- L12 Rh3Ti, lead substitutional on titanium, 1 in 8: HSE06 density of states within about 0.4 eV of the Fermi level 0.562 states/eV per atom
- SrZn2Al2 (I4/mmm), (100) surface, 8.4 Å film: PBEsol (remark: doubtful) density of states within about 0.2 eV of the Fermi level 0.468 states/eV per atom
- ordered GaSe0.5S0.5 (P2/m, No. 10): GW (G0W0@PBEsol) calculated smallest direct gap 2.174 eV
- VNaCs2O4(0 1 0) slab (P21/m, No. 11), 6.1 Å film: r2SCAN+D3(BJ) ionization potential 4.85 eV
- Ti2Ge (P4/nmm): PBEsol lattice constant a 3.650 Å, lattice constant c 7.121 Å
- MnHf2O3 (P-62c, No. 190): HSE06 magnetic moment 0.52 μB/atom
- BiSbSe2Te (R3m), sheet, 1 layer: rev-vdW-DF2 hole mass (harmonic mean over directions) 0.467 m_e
- Pt2Ge (P31m, No. 157), beryllium substitutional on germanium (site 1 of 2), 1 in 9: r2SCAN density of states within about 0.4 eV of the Fermi level 0.312 states/eV per atom
- B2 TbMg: PBEsol+U density of states within about 0.4 eV of the Fermi level 2.629 states/eV per atom, spin polarisation near the Fermi level -64.98 %, largest spin moment on one atom 6.075 μB [lab value: ordered moment 7.34 μB (for Tb, 4.2 K, neutron diffraction)]
- Hg3Zn4S7 (I-4m2), neutral Hg-on-Zn antisite (site 2 of 2), 28-atom cell, from the pure elements: PET-OMat-S (machine-learned potential) formation energy 1.45 eV
- LaCoIr (Imma), Pt substituting for Co, 12.5% Pt: HSE06 density of states within about 0.4 eV of the Fermi level 0.536 states/eV per atom
- AgPt3 (I4/mmm, No. 139), magnesium substitutional on silver, 1 in 8: r2SCAN substitution energy -2.43 eV
- RhCo7Cr (Imm2, No. 44): r2SCAN (remark: doubtful: the cells may be in different spin or electronic states, so their differences needn't come from the stated change) magnetic moment 1.11 μB/atom
- V4NiGa (Cmmm): r2SCAN+rVV10 volume 12.7 Å³/atom
- ZrSc3Co8Al4 (Pm-3m): HSE12s (remark: doubtful) volume 15.6 Å³/atom
- Pd3Zr2Te10 (P-1, No. 2), neutral zirconium-site vacancy, 30-atom cell: HSE06 density of states within about 0.4 eV of the Fermi level 0.339 states/eV per atom